Benchmark for CsCl-type GdCd (Pm-3m)

Lattice constant a: calculated: PBEsol 3.714 Å | measured: 3.748 Å (CsCl type, 298 K); 3.75 Å (powder, X-ray diffraction)